First-principles data

Crystal  Symmetry  Case  Theory  Average volume per atom [Å3/atom]  expt.
zinc sulfide  P6₃mc, no. 186  -1% biaxial strain in the (0001) plane  Stillinger-Weber (force field)  19.6  unstrained ZnS (16-layer polytype, P63mc): volume = 19.78 Å³/atom (diffraction)